Computed values

With DFT (PBEsol), we obtain for MgY2SiO6 [#148] an effective mass of electrons of 1.40 m₀.
With LAK, we obtain for Bi2O2Se [#139] an effective mass of electrons of 0.20 m₀. As measured, Bi2O2Se (I4/mmm) has an electron mass of 0.37 m_e (along c).
Calculations on Ge5H10N2Te2 [#15] (at 6 GPa) with r2SCAN+rVV10+SOC yield an effective mass of electrons of 0.67 m₀.
With MS0, we obtain for CsKNb2O6 [Amm2] (remark: doubtful) an effective mass of electrons of 0.93 m₀.
Calculations on MgCd4Zn2Te7 (magnesium cadmium zinc telluride) [#44] (+1% uniaxial strain along [100]) with r2SCAN meta-GGA yield an effective mass of electrons of 0.11 m₀.
With r2SCAN+D3(BJ)-ATM, we obtain for Mg2Cd2TeSe3 [Cm] an effective mass of electrons of 0.17 m₀.
With DFT (PBEsol), we obtain for HgGaN3O6 [R3] an effective mass of electrons of 0.43 m₀.
With DFT (PBEsol), we obtain for La4InGa3O12 (lanthanum indium gallium oxide) [#2] an effective mass of electrons of 0.53 m₀.